{"compound": "orthorhombic Ti2Nb3CN4", "space_group": "Immm, no. 71", "system": "-1.2% biaxial strain in the (010) plane", "method": "PET-OMAD-S (machine-learned potential)", "mean atomic volume [Å^3/atom]": 10}
{"compound": "chalcopyrite MgGeAs2", "method": "DFT (PBEsol)", "mean atomic volume [Å^3/atom]": 25}
{"compound": "orthorhombic In2B3As5", "space_group": "Imm2, no. 44", "method": "DFT (PBEsol)", "mean atomic volume [Å^3/atom]": 18}
{"compound": "CoAlO3", "space_group": "R-3", "system": "at 3 GPa", "method": "PET-MAD-S 1.6 (machine-learned potential)", "mean atomic volume [Å^3/atom]": 8}
{"compound": "Sr3CaCo2O6", "space_group": "Cm", "method": "PBE+U", "mean atomic volume [Å^3/atom]": 15}
{"compound": "alpha-MnTe", "space_group": "P63/mmc, no. 194", "method": "r2SCAN meta-GGA", "mean atomic volume [Å^3/atom]": 24, "experimental value": "volume = 25.25 Å³/atom (diffraction)"}
{"compound": "ScInAl2O6", "space_group": "R3", "method": "DFT (PBEsol)", "mean atomic volume [Å^3/atom]": 10}
{"compound": "CoNiGeSi", "space_group": "Pmn21", "method": "SevenNet-0 (machine-learned potential)", "mean atomic volume [Å^3/atom]": 13}
{"compound": "2H-SiC", "system": "at 15 GPa", "method": "DFT (PBEsol)", "mean atomic volume [Å^3/atom]": 10, "experimental value": "SiC (P63mc) at ambient pressure: volume = 10.34 Å³/atom (diffraction)"}
{"compound": "monoclinic InSc3O6", "space_group": "Cm, no. 8", "method": "SevenNet-l3i5 (machine-learned potential)", "mean atomic volume [Å^3/atom]": 13}
{"compound": "VB", "space_group": "Fm-3m", "system": "-1.5% uniaxial strain along [110]", "method": "PET-OMat-S (machine-learned potential)", "mean atomic volume [Å^3/atom]": 10, "experimental value": "unstrained VB (Cmcm): volume = 9.16 Å³/atom (295 K, diffraction)"}
{"compound": "orthorhombic Ge3Si3N8", "space_group": "Imm2, no. 44", "system": "-1.5% biaxial strain in the (001) plane", "method": "DFT (PBEsol)", "mean atomic volume [Å^3/atom]": 9}
{"compound": "rhombohedral PtNiSi4", "space_group": "R-3m, no. 166", "method": "DFT (PBEsol)", "mean atomic volume [Å^3/atom]": 15}
{"compound": "trigonal GeSi7C8", "space_group": "P3m1, no. 156", "method": "GFN1-xTB (tight binding)", "mean atomic volume [Å^3/atom]": 11}
{"compound": "L12 Ni3Au", "method": "AM05", "mean atomic volume [Å^3/atom]": 12}
{"compound": "rhombohedral LiBS2", "space_group": "R3m, no. 160", "method": "PET-OMAD-S (machine-learned potential)", "mean atomic volume [Å^3/atom]": 15}
{"compound": "TiSSe", "space_group": "P-3m1", "system": "+2% uniaxial strain along [1-100]", "method": "GFN1-xTB (tight binding)", "remark": "doubtful: it relaxed to a cell whose proportions differ from the given one's by over 8%", "mean atomic volume [Å^3/atom]": 18}
{"compound": "CoAg", "space_group": "Amm2", "method": "EAM (force field)", "mean atomic volume [Å^3/atom]": 14}
{"compound": "monoclinic Ir2PtPdSi4", "space_group": "Pm, no. 6", "system": "-1.2% biaxial strain in the (001) plane", "method": "DFT (PBEsol)", "mean atomic volume [Å^3/atom]": 14}
{"compound": "orthorhombic HfWO5", "space_group": "Pmn21, no. 31", "method": "RPBE", "mean atomic volume [Å^3/atom]": 15}
{"compound": "tetragonal Hf3ZrO8", "space_group": "P-42m, no. 111", "system": "-1.5% biaxial strain in the (001) plane", "method": "PET-OMAD-S (machine-learned potential)", "mean atomic volume [Å^3/atom]": 11}
{"compound": "monoclinic CuZr", "space_group": "Cm, no. 8", "system": "-1% biaxial strain in the (010) plane", "method": "PET-OMAD-S (machine-learned potential)", "mean atomic volume [Å^3/atom]": 17}
{"compound": "cubic CsPbCl3", "method": "DFT (PBE)", "mean atomic volume [Å^3/atom]": 38, "experimental value": "volume = 35.22 Å³/atom (diffraction)"}
{"compound": "orthorhombic TiNb2Si6", "space_group": "C222, no. 21", "method": "DFT (PBEsol)", "mean atomic volume [Å^3/atom]": 14}
{"compound": "cubic MgAl", "space_group": "Fd-3m, no. 227", "method": "PET-OMAD-S (machine-learned potential)", "mean atomic volume [Å^3/atom]": 19}
{"compound": "TiFeH2", "space_group": "Cmmm", "method": "DFT (PBE)", "mean atomic volume [Å^3/atom]": 8, "experimental value": "TiFeH2 (P2/m): volume = 7.78 Å³/atom (diffraction)"}
{"compound": "monoclinic NaLi2Bi3S6", "space_group": "C2/m, no. 12", "system": "+1.5% biaxial strain in the (010) plane", "method": "PBE+D4", "mean atomic volume [Å^3/atom]": 22}
{"compound": "monoclinic AgCuAl2", "space_group": "Cm, no. 8", "method": "EAM (force field)", "remark": "doubtful: it relaxed to a cell whose proportions differ from the given one's by over 8%", "mean atomic volume [Å^3/atom]": 16}
{"compound": "Zn2SSe", "space_group": "P63mc", "method": "PET-OMAD-S (machine-learned potential)", "mean atomic volume [Å^3/atom]": 21}
{"compound": "Ru3Cu2", "space_group": "P-3m1", "method": "MACE-MPA-0 (machine-learned potential)", "mean atomic volume [Å^3/atom]": 14}
{"compound": "cubic CsKO", "space_group": "F-43m, no. 216", "system": "-0.8% biaxial strain in the (111) plane", "method": "DFT (PBE)", "mean atomic volume [Å^3/atom]": 28}
{"compound": "monoclinic LuScSi2Se7", "space_group": "C2, no. 5", "system": "at 8 GPa", "method": "DFT (PBEsol)", "mean atomic volume [Å^3/atom]": 22}